We ran DFT (PBEsol) on the lithium barium arsenide LiBaAs [P-6m2] (remark: without LO-TO splitting) and found that its highest zone-center phonon is 363 cm⁻¹.

We ran DFT (PBEsol) on cubic gallium antimonide (at 3 GPa) (remark: without LO-TO splitting) and found that its highest zone-center phonon is 237 cm⁻¹. Measurements on GaSb (F-43m) find a highest zone-centre phonon of 226 cm⁻¹ (by Raman scattering, on a bulk sample).

When the titanium molybdenum nitride TiMoN [P3m1] is calculated with DFT (PBEsol) (remark: without LO-TO splitting), the highest zone-center phonon is 601 cm⁻¹.

When intermetallic TiMo2 [I4/mmm] is calculated with PET-MAD-S 1.6 (machine-learned potential) (remark: without LO-TO splitting), the highest zone-center phonon is 262 cm⁻¹.